Computed values

## rocksalt InN
AM05 results
G_VRH: 101.9 GPa
Hill-averaged Young's modulus: 256.7 GPa
C11: 282.0 GPa
C12: 125.6 GPa
C44: 121.7 GPa
Hill-averaged Poisson ratio: 0.259

## orthorhombic AlGa2As3 [#44]
DFT-PBEsol results
G_VRH: 41.73 GPa
Hill-averaged Young's modulus: 104.6 GPa

## rhombohedral ordered YSc0.5Ga0.5N2 [#160]
DFT-PBEsol results
G_VRH: 80.51 GPa
Hill-averaged Young's modulus: 211.1 GPa
C11: 323.9 GPa
C12: 138.7 GPa
C13: 97.92 GPa

## WC-type NbN [#187]
CHGNet 0.3.0 (machine-learned potential) results
G_VRH: 59.94 GPa
Hill-averaged Young's modulus: 170.0 GPa
C11: 383.6 GPa
C12: 321.6 GPa
C13: 277.1 GPa
C33: 668.2 GPa
expt.: NbN (hexagonal epsilon-NbN, P63/mmc): shear modulus 200.5 GPa (ceramic, 300 K, ultrasonic interferometry); NbN (hexagonal): Young's modulus 480 GPa

## orthorhombic PbCuAg2 [#31]
PET-OMAD-S (machine-learned potential) results
G_VRH: 22.45 GPa
Hill-averaged Young's modulus: 61.23 GPa
Hill-averaged Poisson ratio: 0.364
polycrystalline P-wave velocity: 3.072 km/s
polycrystalline transverse sound velocity: 1.421 km/s
Debye temperature from elastic wave velocities: 181.3 K

## rhombohedral ordered HgS0.5Te0.5 [#160], in the Cd2STe lattice
Stillinger-Weber (force field) results
G_VRH: 16.26 GPa
Hill-averaged Young's modulus: 44.04 GPa
C11: 70.63 GPa
C12: 39.02 GPa
C13: 38.30 GPa
C33: 82.00 GPa

## tetragonal TaAs [#109]
PET-OMat-S (machine-learned potential) results
G_VRH: 94.70 GPa
Hill-averaged Young's modulus: 240.7 GPa
C11: 278.7 GPa
C12: 155.9 GPa
C13: 118.6 GPa
C33: 242.3 GPa

## In3AlP4 [P3m1]
SevenNet-l3i5+D3(BJ) (machine-learned potential) results
G_VRH: 33.46 GPa
Hill-averaged Young's modulus: 85.59 GPa
C11: 110.8 GPa
C12: 40.41 GPa
C13: 37.65 GPa
C33: 128.3 GPa

## NiAs-type CoAs
SevenNet-l3i5 (machine-learned potential) results
G_VRH: 57.57 GPa
Hill-averaged Young's modulus: 154.6 GPa
relative total energy (Pnma phase taken as zero): 29.85 meV per atom
Hill-averaged Poisson ratio: 0.342
polycrystalline P-wave velocity: 5.464 km/s
polycrystalline transverse sound velocity: 2.675 km/s

## Zn4S3Te [P3m1]
DFT-PBEsol results
G_VRH: 29.91 GPa
Hill-averaged Young's modulus: 78.31 GPa
C11: 111.0 GPa
C12: 50.10 GPa
C13: 39.74 GPa

## LaSc2LuO6 [R3]
r2SCAN+D3(BJ)-ATM results
G_VRH: 76.52 GPa
Hill-averaged Young's modulus: 197.2 GPa
C11: 303.8 GPa
C12: 141.4 GPa
C13: 93.90 GPa

## MgCo2O3 [Cmc21]
CHGNet 0.3.0 (machine-learned potential) results
G_VRH: 23.03 GPa
Hill-averaged Young's modulus: 63.88 GPa
Hill-averaged Poisson ratio: 0.387
polycrystalline P-wave velocity: 5.397 km/s
polycrystalline transverse sound velocity: 2.318 km/s
Debye temperature from elastic wave velocities: 338.0 K

## monoclinic Mo3CrN2 [#12]
PET-OMat-S (machine-learned potential) results
G_VRH: 118.6 GPa
Hill-averaged Young's modulus: 309.1 GPa
Hill-averaged Poisson ratio: 0.303
polycrystalline P-wave velocity: 6.899 km/s
polycrystalline transverse sound velocity: 3.669 km/s
Debye temperature from elastic wave velocities: 539.9 K

## monoclinic Li3PS2Se2 [#4]
PET-OMAD-S (machine-learned potential) results
G_VRH: 10.15 GPa
Hill-averaged Young's modulus: 26.78 GPa
maximum zone-centre vibrational frequency of the computational cell: 550.1 1/cm
relative energy E_rel (reference: Fmm2 ordering): 6.194 meV per atom
Hill-averaged Poisson ratio: 0.320
polycrystalline P-wave velocity: 3.736 km/s

## Pt [Fm-3m]
EAM (force field) results
G_VRH: 62.09 GPa
Hill-averaged Young's modulus: 173.5 GPa
C11: 341.7 GPa
C12: 249.9 GPa
C44: 76.03 GPa
Hill-averaged Poisson ratio: 0.397
expt.: shear modulus 64 GPa (fcc), Young's modulus 170 GPa (fcc, 293 K), C11 346.7 GPa (single crystal, 300 K), C12 250.7 GPa (cubic, single crystal), C44 76 GPa (fcc), Poisson's ratio 0.38 (293 K)

## trigonal ZnCd2S2Se [#156]
Stillinger-Weber (force field) results
G_VRH: 37.76 GPa
Hill-averaged Young's modulus: 95.28 GPa
C11: 120.1 GPa
C12: 42.93 GPa
C13: 37.41 GPa
C33: 124.1 GPa

## rhombohedral ordered Cd0.5Zn0.5SiO3 [#146]
MACE-MPA-0 (machine-learned potential) results
G_VRH: 54.86 GPa
Hill-averaged Young's modulus: 140.2 GPa
C11: 337.2 GPa
C12: 132.3 GPa
C13: 36.83 GPa
C33: 91.19 GPa

## In4GeO8 [C2/m]
MACE-MPA-0 (machine-learned potential) results
G_VRH: 40.69 GPa
Hill-averaged Young's modulus: 103.6 GPa
Hill-averaged Poisson ratio: 0.273
polycrystalline P-wave velocity: 4.677 km/s
polycrystalline transverse sound velocity: 2.612 km/s
Debye temperature from elastic wave velocities: 358.1 K

## orthorhombic VLi2Se2 [#42]
PET-OMat-S (machine-learned potential) results
G_VRH: 16.28 GPa
Hill-averaged Young's modulus: 41.58 GPa
maximum zone-centre vibrational frequency of the computational cell: 407.1 1/cm
energy per atom referenced to the P-4m2-ordered phase with 67% unlike pairs: 44.23 meV per atom

## orthorhombic OsPBi [#31]
PET-MAD-S 1.6 (machine-learned potential) results
G_VRH: 97.19 GPa
Hill-averaged Young's modulus: 238.9 GPa
Hill-averaged Poisson ratio: 0.229
polycrystalline P-wave velocity: 4.739 km/s
polycrystalline transverse sound velocity: 2.809 km/s
Debye temperature from elastic wave velocities: 345.1 K

## orthorhombic CoFeMn2 [#25]
PET-OMat-S (machine-learned potential) results
G_VRH: 130.9 GPa
Hill-averaged Young's modulus: 316.1 GPa
Hill-averaged Poisson ratio: 0.207
polycrystalline P-wave velocity: 6.285 km/s
polycrystalline transverse sound velocity: 3.819 km/s
Debye temperature from elastic wave velocities: 575.7 K

## GaP [F-43m], on the lattice of GaAs
DFT (LDA) results
G_VRH: 48.73 GPa
Hill-averaged Young's modulus: 110.3 GPa
C11: 100.0 GPa
C12: 24.79 GPa
C44: 57.96 GPa
expt.: unstrained GaP (F-43m): shear modulus 55.3 GPa (isotropic average of measured elastic constants), Young's modulus 139 GPa (polycrystal, 298 K), C44 70.47 GPa (single crystal, 300 K); unstrained GaP (zinc blende, F-43m): C11 140.5 GPa (300 K), C12 62.03 GPa (300 K)

## CdZn2Sc2O6 [R3m]
SevenNet-0 (machine-learned potential) results
G_VRH: 39.84 GPa
Hill-averaged Young's modulus: 108.8 GPa
C11: 202.3 GPa
C12: 123.2 GPa
C13: 89.37 GPa
C33: 210.9 GPa

## WMoAgAl5 [P4/mmm]
EAM (force field) results
G_VRH: 24.23 GPa
Hill-averaged Young's modulus: 64.60 GPa
C11: 97.78 GPa
C12: 70.18 GPa
C13: 50.20 GPa
C33: 67.48 GPa

## tetragonal HfCrCN [#123]
MACE-MPA-0 (machine-learned potential) results
G_VRH: 157.8 GPa
Hill-averaged Young's modulus: 389.1 GPa
C11: 490.0 GPa
C12: 186.0 GPa
C13: 72.08 GPa
C33: 544.0 GPa

## hexagonal ordered KCd0.5Zn0.5P [#187], in the K2CdZnAs2 lattice
PET-MAD-S 1.6 (machine-learned potential) results
G_VRH: 21.13 GPa
Hill-averaged Young's modulus: 49.93 GPa
C11: 77.45 GPa
C12: 19.32 GPa
C13: 6.72 GPa
C33: 35.67 GPa

## trigonal NbMoN2 [#156]
MACE-MPA-0 (machine-learned potential) results
G_VRH: 21.45 GPa
Hill-averaged Young's modulus: 61.97 GPa
C11: 235.3 GPa
C12: 166.3 GPa
C13: 147.6 GPa
C33: 293.4 GPa

## rhombohedral InAlO3 [#161]
MACE-MPA-0 (machine-learned potential) results
G_VRH: 91.26 GPa
Hill-averaged Young's modulus: 231.6 GPa
C11: 344.4 GPa
C12: 148.3 GPa
C13: 84.71 GPa
C33: 231.5 GPa

## monoclinic ordered Si0.5Ge0.125Sn0.375 [#3]
GFN1-xTB (tight binding) results
G_VRH: 22.30 GPa
Hill-averaged Young's modulus: 60.42 GPa
Hill-averaged Poisson ratio: 0.354
hardness (Vickers, empirical estimate): 3.368 GPa
polycrystalline P-wave velocity: 4.672 km/s
polycrystalline transverse sound velocity: 2.218 km/s

## orthorhombic In3PSb2 [#44]
DFT-PBEsol results
G_VRH: 23.60 GPa
Hill-averaged Young's modulus: 60.98 GPa
Hill-averaged Poisson ratio: 0.292
hardness (Vickers, empirical estimate): 3.563 GPa
polycrystalline P-wave velocity: 3.830 km/s
polycrystalline transverse sound velocity: 2.075 km/s

## tetragonal AlYN2 [#115]
MACE-MPA-0+D3(BJ) (machine-learned potential) results
G_VRH: 25.74 GPa
Hill-averaged Young's modulus: 72.55 GPa
C11: 236.4 GPa
C12: 94.10 GPa
C13: 129.7 GPa
C33: 123.5 GPa

## ZrCd3 [I4/mmm]
PET-OMAD-S (machine-learned potential) results
G_VRH: 29.87 GPa
Hill-averaged Young's modulus: 79.90 GPa
C11: 122.8 GPa
C12: 56.31 GPa
C13: 74.54 GPa
C33: 87.22 GPa